crystal & space group & system & method & remark & result & experiment \\
\hline
monoclinic GaB$_{4}$P$_{5}$ & Cm & (001) in-plane biaxial strain of +1.2% & PBE+D3(BJ) & - & calculated minimum vertical band gap 0.732 eV & - \\
tetragonal InSi$_{2}$TaO$_{8}$ & I$\bar{4}$m2 & - & MACE-MPA-0 (machine-learned potential) & - & B$_{0}$ 213 GPa & - \\
tetragonal BaCaHfTiO$_{6}$ & I$\bar{4}$ & -4.5% (001) biaxial strain, out-of-plane dimension fixed & DFT (LDA) & - & average nearest-neighbour interatomic distance 2.029 Å; shortest Ti–neighbor distance in the first coordination shell 1.883 Å; longest Ti–X distance (X = first-shell neighbor) 1.970 Å & - \\
monoclinic Ti$_{2}$Sn$_{2}$S$_{5}$Se$_{3}$ & Pm & uniaxial strain ∥ [100]: -1.6% & DFT (LDA) & - & DOS within ~0.4 eV of E$_{F}$ 0.299 states/eV per atom & - \\
rhombohedral FeZnPBr & R3m & - & rev-vdW-DF2 & not the ground state & magnetic moment per atom 0.68 μB/atom & - \\
MgAl2CGe & P3m1 & - & DFT-r2SCAN & - & E$_{f}$ 0.08 eV/atom & - \\
monoclinic Cu$_{6}$Sn$_{5}$ & C2/c & (001) in-plane biaxial strain of +2% & DFT-PBEsol & - & DOS within ~0.4 eV of E$_{F}$ 0.342 states/eV per atom; E$_{strain}$ 6.486 meV/atom; ⟨σ$_{∥}$⟩ (tension positive) 2.858 GPa & - \\
tetragonal ZrNbCN & P4mm & uniaxial strain ∥ [001]: +3% & DFT-PBE & - & DOS within ~0.4 eV of E$_{F}$ 0.390 states/eV per atom; tension-positive uniaxial stress 12.55 GPa & - \\
rhombohedral FeLa$_{2}$BiO$_{6}$ & R$\bar{3}$ & +1.6% [1$\bar{1}$00] uniaxial strain, lateral dimensions fixed & DFT-r2SCAN & - & calculated band gap 0.76 eV & - \\
SrMgF4 & Cmc21 & +2% biaxial strain in the (001) plane & DFT-PBE & - & E$_{strain}$ 2.803 meV/atom; ⟨σ$_{∥}$⟩ (tension positive) 1.897 GPa & - \\
monoclinic CaCoSi$_{2}$O$_{6}$ & C2/c & uniaxial strain ∥ [010]: +1% & PBEsol+U & - & largest single-site spin moment (m$_{max}$) 2.658 μ_B & unstrained CaCoSi2O6 (C2/c): ordered moment = 3.3 μB (for Co, neutron powder diffraction) \\
Ca3Au8 & Im-3m & at 6 GPa & DFT-r2SCAN & - & DOS within ~0.4 eV of E$_{F}$ 0.382 states/eV per atom & - \\
rock-salt TiN & Fm-3m & - & RPBE & - & E$_{f}$ -1.55 eV/atom & formation enthalpy = -338 kJ/mol, or -1.75 eV/atom (rock-salt (B1), 293 K) \\
rhombohedral In$_{3}$AlAs$_{3}$Sb & R3m & - & DFT-PBEsol & - & volume 28.4 Å³/atom & - \\
NaPb & P4/mmm & - & DFT-PBEsol & - & volume 27.5 Å³/atom & NaPb (I41/acd): volume = 31.04 Å³/atom (diffraction) \\
cubic SnHf$_{3}$Ge$_{4}$ & P$\bar{4}$3m & - & DFT-r2SCAN & - & calculated band gap 0.00 eV & - \\